Computed values

| Crystal | Symmetry | Functional | Volume [A^3/atom] | experiment |
|---|---|---|---|---|
| RbCaF₃ (rubidium calcium trifluoride) | Pm3̄m, cubic | r2SCAN | 17.6 | volume 17.56 Å³/atom (diffraction) |
| Ta2CP | P63/mmc | r2SCAN | 13.5 | - |